As measured, PtSe2 (P-3m1) has a volume of 20.18 Å³/atom (diffraction). When 1T-platinum diselenide is calculated with PBE+D3(BJ), the volume per atom is 19.8 Å^3/atom. When GaSbTe3 in R3m is calculated with PBE+D3(BJ), the volume per atom is 28.6 Å^3/atom. When a (010) slab of PdNiSi2 in Pmc21 (11.9 Å film) is calculated with DFT (PBEsol), the computed band-gap energy is 0.00 eV. When neutral niobium on the molybdenum site (Nb_{Mo}) in MoNbS2Se2 in P3m1 (24-atom cell, from the pure elements) is calculated with DFT (LDA) (remark: doubtful: it includes the strain energy of another functional's geometry), the formation energy E_f is -0.71 eV. When a neutral carbon monovacancy (V_{C}) (next to 3 Hf and 3 Zr) in ordered Hf0.75Zr0.25C in R-3m (32-atom cell) is calculated with DFT (PBE), the average outward relaxation of the first-neighbor shell around the defect is 0.072 Å and the largest host-atom relaxation distance is 0.074 Å. When arsenic at the selenium position (As_{Se}) (site 4 of 10) in Cd8Zn3HgS2Se10 in P1 (1 in 10) is calculated with MACE-MPA-0 (machine-learned potential), the ΔE_sub is 1.27 eV. When a (11-20) film of MgZnSe2 (about 8 Å thick, with O for the outermost Se) is calculated with DFT (PBEsol), the mean nearest-neighbour (NN) spacing is 2.171 Å, the thickness excluding van der Waals radii is 6.164 Å and the minimum distance d_min from a substitution site to any atom in the rest of the slab is 1.883 Å. When Ge7C in Cm is calculated with DFT (PBEsol), the DOS near E_F (about ±0.4 eV) is 0.104 states/eV per atom. We ran DFT (PBE) on a (110) slab of α-germanium (6.0 Å film, hydrogen-capped) and found that its E_vac − E_CBM is 3.61 eV. In the lab, CsCl (Pm-3m) shows an ionisation energy of 7.71 eV (photoelectric threshold). When a (001) slab of rock-salt cesium chloride (6.9 Å film) is calculated with vdW-DF-C09, the ionization energy is 5.50 eV. We ran DFT (LDA) on a neutral hydrogen interstitial (H_{i}) in GeSi11 in P3m1 (48-atom cell) (remark: doubtful: the moment doesn't fit the electron count, so bands are partly filled on this k-mesh) and found that its total magnetic moment per cell is 0.555 Bohr magnetons and its largest local magnetic moment (spin contribution) is 0.053 Bohr magnetons. We ran MACE-MPA-0 (machine-learned potential) on LaAsO4 in I41/amd and found that its volume per atom is 15.4 Å^3/atom.